Calculated properties

formula & symmetry & case & experimental value & theory & remark & result \\
\hline
Co2PtPdCuSi & P-4m2 & 2 + 2 superlattice & - & DFT (PBEsol) & - & density of states N(E) averaged over approximately EF ± 0.4 eV 1.025 states/eV per atom; spin polarisation of the electronic states near the Fermi level -62.77 %; maximum site-projected spin moment 1.873 μB \\
FeCo4ZnGa2 & P4/mmm & - & - & HSE06 hybrid DFT & doubtful: it includes the strain energy of another functional's geometry & formation energy from the elements -0.1 eV/atom \\
SrRhNiBiSb & Pma2 & superlattice with a 2 + 2 repeat & - & mBEEF & - & density of states N(E) averaged over approximately EF ± 0.4 eV 0.590 states/eV per atom \\
WMoRu2 & P4/mmm & - & - & DFT (PBEsol) & - & atomic volume 14 A^3/atom \\
rock salt CdS & Fm-3m & - & CdS (F-43m): volume = 24.81 Å³/atom (diffraction) & DFT (PBEsol) & - & atomic volume 20 A^3/atom \\
PdRu & P-6m2 & superlattice with a 1 + 1 repeat & - & HSE06 hybrid DFT & - & density of states N(E) averaged over approximately EF ± 0.4 eV 0.945 states/eV per atom \\
HfTiGe & P4/nbm & superlattice with a 2 + 2 repeat & - & DFT (PBEsol) & doubtful: the average over energy may be far from the value at the Fermi level itself, and can even change the other way & density of states N(E) averaged over approximately EF ± 0.4 eV 0.554 states/eV per atom \\
FeCoGaGe & P4/mmm & 2 + 2 superlattice & - & BEEF-vdW & doubtful: it includes the strain energy of another functional's geometry & formation energy from the elements -0.1 eV/atom \\
Fe4Ti2SiGe & P4/nmm & superlattice with a 2 + 2 repeat & - & DFT (PBEsol) & - & calculated electronic band gap 0.2 eV \\
WC-type ZrTe & - & - & - & SCAN & - & spectral reflectance at 589 nm 41.88 %; refractive index at a wavelength of 589 nm 3.482; extinction coefficient k at 589 nm 1.969; refractive index at a wavelength of 193 nm 1.983; extinction coefficient k at 193 nm 2.473 \\
SnPbBiSbO4Cl2 & Cm & superlattice with a 2 + 2 repeat & - & DFT (PBEsol) & doubtful & direction-averaged hole mass mh (harmonic mean) 1.232 m₀ \\
Ti6TeS & C2/m & superlattice with a 2 + 2 repeat & - & HSE06 hybrid DFT & - & density of states N(E) averaged over approximately EF ± 0.4 eV 0.531 states/eV per atom \\